DFT results

[HSE06] orthorhombic copper germanate, lithium on the germanium site, substituted fraction x = 1/6 (remark: not the ground state): calculated widest gap near the Fermi level = 1.682 eV, calculated gap between filled and empty levels = 0.892 eV, net spin moment of the cell = 5 μB, largest spin moment on one atom = 0.823 μB [lab value: undoped CuGeO3 (Pmma): optical gap = 3.5 eV (roughly, at an unstated temperature, from the absorption edge)]
[HISS] Sc3AlO6 (space group C2/m): calculated widest gap near the Fermi level = 5.852 eV, calculated gap between filled and empty levels = 5.852 eV